According to HSE06 hybrid DFT, scheelite-type ScVO₄ (uniaxially strained by -1.6% along [110]) has a mean atomic volume of 10.4 Å3/atom. As measured, unstrained ScVO4 (I41/amd) has a volume of 11.79 Å³/atom (296 K, diffraction).